Computed values

r2SCAN+rVV10 gives Ba₂MgZrSe₅ (Cmc2₁, no. 36) (300 K) a phonon thermal conductivity of 1.0 W/(m·K), a monoisotopic lattice thermal conductivity of 1.1 W/(m·K), a phonon thermal conductivity κph in grains of size 100 nm of 0.86 W/(m·K), a lattice thermal diffusivity of 0.75 mm²/s, a volumetric heat capacity at constant volume of 1.40 MJ/(m³ K) and a Cv-weighted anharmonic phonon linewidth as % of frequency of 4.3.
r2SCAN+rVV10 gives In₄AsP₃ (Amm2, no. 38) (600 K) a phonon thermal conductivity of 13 W/(m·K), a monoisotopic lattice thermal conductivity of 13 W/(m·K), a phonon thermal conductivity κph in grains of size 100 nm of 5.2 W/(m·K), a lattice thermal diffusivity of 8.6 mm²/s, a volumetric heat capacity at constant volume of 1.55 MJ/(m³ K) and a Cv-weighted anharmonic phonon linewidth as % of frequency of 1.5.
DFT-r2SCAN predicts that PdTiF₆ (R3̄, no. 148) (600 K) has a phononic part of the thermal conductivity for heat flow along the crystallographic a axis of 2.1 W/(m·K), a lattice thermal conductivity along the b axis of 2.1 W/(m·K) and a κ_lat (c axis) of 2.8 W/(m·K).
DFT-r2SCAN gives Ba2CuTeO6 (I4/mmm) (at 600 K) a phononic part of the thermal conductivity for heat flow along the crystallographic a axis of 2.3 W/(m·K), a lattice thermal conductivity along the b axis of 2.3 W/(m·K) and a κ_lat (c axis) of 1.2 W/(m·K).
DFT-r2SCAN gives Ca₂RuO₄ (Pbca, no. 61) (300 K) a phononic part of the thermal conductivity for heat flow along the crystallographic a axis of 6.8 W/(m·K), a lattice thermal conductivity along the b axis of 6.5 W/(m·K) and a κ_lat (c axis) of 6.8 W/(m·K). In the lab, it shows a thermal conductivity of 5.1 W/(m K) (single crystal, in the basal plane, 295 K) and a thermal conductivity of 1.8 W/(m K) (single crystal, along c, 295 K, time-domain thermoreflectance).
r2SCAN+U gives NaDyNiWO₆ (P2₁, no. 4) (300 K) a phononic part of the thermal conductivity for heat flow along the crystallographic a axis of 4.7 W/(m·K), a lattice thermal conductivity along the b axis of 4.5 W/(m·K) and a κ_lat (c axis) of 3.7 W/(m·K).
DFT-r2SCAN gives YBiV2O8 (I-4m2) (at 600 K) a phonon thermal conductivity of 1.9 W/(m·K), a monoisotopic lattice thermal conductivity of 1.9 W/(m·K), a phonon thermal conductivity κph in grains of size 100 nm of 1.7 W/(m·K), a lattice thermal diffusivity of 0.71 mm²/s, a volumetric heat capacity at constant volume of 2.74 MJ/(m³ K) and a Cv-weighted anharmonic phonon linewidth as % of frequency of 7.1.
r2SCAN+U predicts that V₂Si₄O₁₁ (P1̄, no. 2) (300 K) has a phononic part of the thermal conductivity for heat flow along the crystallographic a axis of 3.6 W/(m·K), a lattice thermal conductivity along the b axis of 2.7 W/(m·K) and a κ_lat (c axis) of 3.4 W/(m·K).
r2SCAN+U predicts that Na₄Mn₂O₅ (Fddd, no. 70) (600 K) has a phonon thermal conductivity of 4.5 W/(m·K), a monoisotopic lattice thermal conductivity of 4.5 W/(m·K), a phonon thermal conductivity κph in grains of size 100 nm of 3.8 W/(m·K), a lattice thermal diffusivity of 1.4 mm²/s, a volumetric heat capacity at constant volume of 3.28 MJ/(m³ K) and a Cv-weighted anharmonic phonon linewidth as % of frequency of 4.3.
DFT-r2SCAN gives AgAsSeO6 (P312) (at 300 K) a phononic part of the thermal conductivity for heat flow along the crystallographic a axis of 8.2 W/(m·K), a lattice thermal conductivity along the b axis of 8.2 W/(m·K) and a κ_lat (c axis) of 1.3 W/(m·K).
DFT-r2SCAN predicts that Zn3TeS2 (Cc) (at 600 K) has a phononic part of the thermal conductivity for heat flow along the crystallographic a axis of 6.2 W/(m·K), a lattice thermal conductivity along the b axis of 5.4 W/(m·K) and a κ_lat (c axis) of 6.0 W/(m·K).
r2SCAN+rVV10 gives BaSrMgAsP (Cmc2₁, no. 36) (600 K) a phononic part of the thermal conductivity for heat flow along the crystallographic a axis of 2.1 W/(m·K), a lattice thermal conductivity along the b axis of 1.1 W/(m·K) and a κ_lat (c axis) of 1.3 W/(m·K).
r2SCAN+U gives VMoO5 (Cm) (at 600 K) a phononic part of the thermal conductivity for heat flow along the crystallographic a axis of 2.9 W/(m·K), a lattice thermal conductivity along the b axis of 6.3 W/(m·K) and a κ_lat (c axis) of 2.8 W/(m·K).
DFT-r2SCAN predicts that Mg₄V₂O₉ (P3̄c1, no. 165) (300 K) has a phonon thermal conductivity of 4.9 W/(m·K), a monoisotopic lattice thermal conductivity of 5.0 W/(m·K), a phonon thermal conductivity κph in grains of size 100 nm of 3.8 W/(m·K), a lattice thermal diffusivity of 1.6 mm²/s, a volumetric heat capacity at constant volume of 3.04 MJ/(m³ K) and a Cv-weighted anharmonic phonon linewidth as % of frequency of 2.9.
DFT-r2SCAN predicts that CuGe₂P₃ (Cc, no. 9) (300 K) has a phononic part of the thermal conductivity for heat flow along the crystallographic a axis of 40 W/(m·K), a lattice thermal conductivity along the b axis of 36 W/(m·K) and a κ_lat (c axis) of 38 W/(m·K). In experiments on CuGe2P3 (phase not stated), the thermal conductivity is 3.76 W/(m K) (300 K).
DFT-r2SCAN predicts that MgZnO₂ (I4̄2d, no. 122) (600 K) has a phononic part of the thermal conductivity for heat flow along the crystallographic a axis of 13 W/(m·K), a lattice thermal conductivity along the b axis of 13 W/(m·K) and a κ_lat (c axis) of 14 W/(m·K).
r2SCAN+U predicts that InCrF₄ (C2/c, no. 15) (300 K) has a phonon thermal conductivity of 1.6 W/(m·K), a monoisotopic lattice thermal conductivity of 1.6 W/(m·K), a phonon thermal conductivity κph in grains of size 100 nm of 1.5 W/(m·K), a lattice thermal diffusivity of 0.64 mm²/s, a volumetric heat capacity at constant volume of 2.48 MJ/(m³ K) and a Cv-weighted anharmonic phonon linewidth as % of frequency of 6.6.
r2SCAN+rVV10 gives SrCuScTe2Se (Cmcm) (at 300 K) a phononic part of the thermal conductivity for heat flow along the crystallographic a axis of 3.2 W/(m·K), a lattice thermal conductivity along the b axis of 1.6 W/(m·K) and a κ_lat (c axis) of 2.1 W/(m·K).
r2SCAN+U gives CuMn₂(PO₄)₂ (P1̄, no. 2) (300 K) a phonon thermal conductivity of 7.0 W/(m·K), a monoisotopic lattice thermal conductivity of 7.0 W/(m·K), a phonon thermal conductivity κph in grains of size 100 nm of 4.6 W/(m·K), a lattice thermal diffusivity of 2.9 mm²/s, a volumetric heat capacity at constant volume of 2.39 MJ/(m³ K) and a Cv-weighted anharmonic phonon linewidth as % of frequency of 1.8.
r2SCAN+rVV10 gives Nd₃AgSiSe₇ (P6₃, no. 173) (600 K) a phonon thermal conductivity of 0.91 W/(m·K), a monoisotopic lattice thermal conductivity of 0.92 W/(m·K), a phonon thermal conductivity κph in grains of size 100 nm of 0.80 W/(m·K), a lattice thermal diffusivity of 0.55 mm²/s, a volumetric heat capacity at constant volume of 1.65 MJ/(m³ K) and a Cv-weighted anharmonic phonon linewidth as % of frequency of 3.5.
DFT-r2SCAN gives LuMoO₄Cl (P1̄, no. 2) (300 K) a phonon thermal conductivity of 2.7 W/(m·K), a monoisotopic lattice thermal conductivity of 2.8 W/(m·K), a phonon thermal conductivity κph in grains of size 100 nm of 2.1 W/(m·K), a lattice thermal diffusivity of 1.4 mm²/s, a volumetric heat capacity at constant volume of 1.95 MJ/(m³ K) and a Cv-weighted anharmonic phonon linewidth as % of frequency of 2.8.
DFT-r2SCAN gives sillimanite (Al₂SiO₅) (300 K) a phononic part of the thermal conductivity for heat flow along the crystallographic a axis of 14 W/(m·K), a lattice thermal conductivity along the b axis of 30 W/(m·K) and a κ_lat (c axis) of 13 W/(m·K). Measurements on it find a thermal conductivity of 9.09 W/(m K) (sillimanite, polycrystal, 298 K) and a thermal conductivity of 9.092 W/(m K) (sillimanite, 298 K).
r2SCAN+U gives Cs2NaMnF6 (C2/m) (at 300 K) a phonon thermal conductivity of 1.0 W/(m·K), a monoisotopic lattice thermal conductivity of 1.0 W/(m·K), a phonon thermal conductivity κph in grains of size 100 nm of 0.88 W/(m·K), a lattice thermal diffusivity of 0.47 mm²/s, a volumetric heat capacity at constant volume of 2.15 MJ/(m³ K) and a Cv-weighted anharmonic phonon linewidth as % of frequency of 5.4.
DFT-r2SCAN gives hexagonal YGaO₃ (P6₃cm, no. 185) (300 K) a phononic part of the thermal conductivity for heat flow along the crystallographic a axis of 9.5 W/(m·K), a lattice thermal conductivity along the b axis of 9.5 W/(m·K) and a κ_lat (c axis) of 15 W/(m·K).
r2SCAN+rVV10 gives hexagonal LaBr₃ (600 K) a phononic part of the thermal conductivity for heat flow along the crystallographic a axis of 0.74 W/(m·K), a lattice thermal conductivity along the b axis of 0.74 W/(m·K) and a κ_lat (c axis) of 1.4 W/(m·K).
DFT-r2SCAN gives KEuMo₂O₈ (P1̄, no. 2) (600 K) a phonon thermal conductivity of 1.1 W/(m·K), a monoisotopic lattice thermal conductivity of 1.1 W/(m·K), a phonon thermal conductivity κph in grains of size 100 nm of 1.0 W/(m·K), a lattice thermal diffusivity of 0.41 mm²/s, a volumetric heat capacity at constant volume of 2.62 MJ/(m³ K) and a Cv-weighted anharmonic phonon linewidth as % of frequency of 6.5.
DFT-r2SCAN predicts that CaCuO2 (P4/mmm) (at 600 K) has a phononic part of the thermal conductivity for heat flow along the crystallographic a axis of 5.6 W/(m·K), a lattice thermal conductivity along the b axis of 5.6 W/(m·K) and a κ_lat (c axis) of 3.6 W/(m·K).
DFT-r2SCAN predicts that wurtz-stannite Cu₂MgSiSe₄ (300 K) has a phonon thermal conductivity of 3.5 W/(m·K), a monoisotopic lattice thermal conductivity of 3.5 W/(m·K), a phonon thermal conductivity κph in grains of size 100 nm of 1.7 W/(m·K), a lattice thermal diffusivity of 2.0 mm²/s, a volumetric heat capacity at constant volume of 1.74 MJ/(m³ K) and a Cv-weighted anharmonic phonon linewidth as % of frequency of 2.3.
r2SCAN+rVV10 predicts that 3R-ZrCl₂ (600 K) has a phonon thermal conductivity of 12 W/(m·K), a monoisotopic lattice thermal conductivity of 13 W/(m·K), a phonon thermal conductivity κph in grains of size 100 nm of 8.5 W/(m·K), a lattice thermal diffusivity of 6.4 mm²/s, a volumetric heat capacity at constant volume of 1.89 MJ/(m³ K) and a Cv-weighted anharmonic phonon linewidth as % of frequency of 0.93.
r2SCAN+rVV10 predicts that Sr₂MnGaTe₅ (Cmc2₁, no. 36) (300 K) (remark: metallic, and in good metals electrons carry most of the heat; the lattice part leaves out scattering by electrons, so may be too high) has a phononic part of the thermal conductivity for heat flow along the crystallographic a axis of 1.5 W/(m·K), a lattice thermal conductivity along the b axis of 0.42 W/(m·K) and a κ_lat (c axis) of 0.48 W/(m·K).
r2SCAN+rVV10 gives Cd₃SeS₂ (Fdd2, no. 43) (300 K) a phononic part of the thermal conductivity for heat flow along the crystallographic a axis of 4.2 W/(m·K), a lattice thermal conductivity along the b axis of 4.1 W/(m·K) and a κ_lat (c axis) of 4.4 W/(m·K).
DFT-r2SCAN gives SnP₂O₇ (P1̄, no. 2) (600 K) a phonon thermal conductivity of 1.9 W/(m·K), a monoisotopic lattice thermal conductivity of 1.9 W/(m·K), a phonon thermal conductivity κph in grains of size 100 nm of 1.8 W/(m·K), a lattice thermal diffusivity of 0.75 mm²/s, a volumetric heat capacity at constant volume of 2.59 MJ/(m³ K) and a Cv-weighted anharmonic phonon linewidth as % of frequency of 5.6.